Computed values

NbSe3 (P21/m) | DFT-r2SCAN | formation energy from the elements -0.8 eV/atom
Ag4TeSe3S4 (P1) | DFT-r2SCAN | formation energy from the elements 0.0 eV/atom
AcTeBr (P21/c) | DFT-r2SCAN | magnetic moment 0.0 μB/atom
B2 YZn (Pm-3m) | DFT-r2SCAN | atomic volume 23 Å3/atom; vs experiment: volume = 22.56 Å³/atom (diffraction)
K2GaSbSe4 (C2) | DFT-r2SCAN | calculated minimum direct energy gap 1.33 eV
CdRh3Lu2 (P4/mmm) | DFT-r2SCAN | calculated band gap E_g 0.0 eV
SnB2O3F2 (P3) | r2SCAN+rVV10 | atomic volume 10 Å3/atom
HfZnN2 (P3m1) | DFT-PBE | atomic volume 12 Å3/atom
ordered InSe0.5S0.5 (R3m) | optB86b-vdW | formation energy from the elements -0.5 eV/atom
Tl2AcSr (Fm-3m) | DFT-r2SCAN | magnetic moment 0.0 μB/atom
RbNaZnTe2 (C2/c) | r2SCAN+rVV10 (remark: without LO-TO splitting) | ω_max(Γ) 201 cm⁻¹
AuBiAs6P8 (Pnma), temperature: 300 | Boltzmann equation in r2SCAN | mode-averaged phonon linewidth normalized by frequency at 300 K with the r2SCAN meta-GGA 3.1 %
K3NbS4 (I-43m) | DFT-r2SCAN | formation energy from the elements -1.4 eV/atom
half-Heusler NiVSb | r2SCAN, for the best-conducting or the mean polarisation | lowest plasmon energy for the electric field along the most conductive direction or averaged over directions 16.26 eV
InAgSe2 (R-3m) | DFT-HSE06 | calculated minimum direct energy gap 0.22 eV; vs experiment: InAgSe2 (chalcopyrite, I-42d): band gap = 1.2 eV (direct)
NaRhIrAs2 (I-4m2) | DFT-r2SCAN | atomic volume 20 Å3/atom
WTeO5 (P21) | r2SCAN, static, by perturbation theory | static powder d_eff 5.42 pm/V | maximum static SHG coefficient for parallel polarizations 8.90 pm/V
LiNaSO4 (Pnma) | DFT-r2SCAN | electronic contribution to the dielectric constant 2.22 | lowest optical phonon frequency -86 cm⁻¹ | highest zone-centre phonon wavenumber with the longitudinal-optical (LO) correction 1232 cm⁻¹
TaTlBr8 (P-1) | r2SCAN+rVV10 | atomic volume 31 Å3/atom
K3SbSe3S (R3c), gap: HSE06, wavelength: 589, thickness: 500 | r2SCAN+rVV10 with independent particles and HSE06's gap, at long wavelengths | n(0) (IPA) 2.14 | IPA birefringence Δn(0) in the static limit 0.068
VNbUO8 (P-1) | derived from perturbation theory for the dielectric response (r2SCAN) | maximum refractive index n over all polarization directions 2.58 | largest principal Born effective charge of V 7.23 e
VInO4 (I41/amd) | r2SCAN, harmonic | r2SCAN-calculated lowest optical vibrational frequency at Γ (minus sign for imaginary modes) 47 cm⁻¹ | highest zone-centre mode frequency from r²SCAN, neglecting LO–TO splitting 927 cm⁻¹ | r2SCAN frequency of the softest cell-doubling mode (imaginary shown as negative) 27 cm⁻¹ | phonon ω_min (r2SCAN, negative if imaginary, else 0) -22 cm⁻¹ | r²SCAN maximum phonon frequency ω_max 969 cm⁻¹; vs experiment: VInO4 (Cmcm): highest zone-centre phonon = 918 cm⁻¹ (Raman)
1T-TaS2 | r2SCAN+rVV10, from the Fermi surface | average Drude plasma frequency 4.73 eV; vs experiment: TaS2 (P63/mmc): plasma energy = 2.98 eV (roughly, in the basal plane, from the integrated optical conductivity, on a single crystal)
Na8PdBi7Sb2 (P4/mmm) | DFT-r2SCAN | calculated band gap E_g 0.0 eV
RbZr3C2O2 (P3m1) | DFT-PBEsol | density 6.20 g/cm³ | electronic density of states at the Fermi level N(E_F) 0.12 per eV per atom
AuCu3-type Bi3La | DFT-PBEsol | magnetic moment 0.0 μB/atom
HfCuLiS3 (Cmc21) | r2SCAN, averaged at 300 K | average hole effective mass 0.72 m_0
Ba2NiO3 (Immm), gap: HSE06, wavelength: 589, thickness: 500 | r2SCAN with independent particles and HSE06's gap, at long wavelengths | n(0) (IPA) 2.09 | IPA birefringence Δn(0) in the static limit 0.091
WMgP2 (P63/mmc) | DFT-r2SCAN | formation energy from the elements -0.6 eV/atom
PtS (P42/mmc) | a calculation of effective masses (r2SCAN on HSE06's structure, without spin-orbit coupling) | m_h* along the lightest direction 0.63 m_0 | effective hole mass m_h* along the direction of largest mass 2.91 m_0 | separation ΔE between the top valence band and the next lower band at the hole band edge 0.00 eV | smallest splitting between the lowest and next conduction bands near the conduction band minimum 0.85 eV | closest approach in energy of the top valence band to the next lower band around the VBM 0.00 eV
Hg2NI (Fd-3m) | r2SCAN+rVV10 | effective hole mass m_h* along the direction of largest mass 2.47 m_0 | separation ΔE between the top valence band and the next lower band at the hole band edge 0.00 eV | smallest splitting between the lowest and next conduction bands near the conduction band minimum 2.02 eV | closest approach in energy of the top valence band to the next lower band around the VBM 0.00 eV
Na4CaBi2 (R-3m) | r2SCAN, of the electrons alone | optical anisotropy Δn 0.039 | refractive index 3.158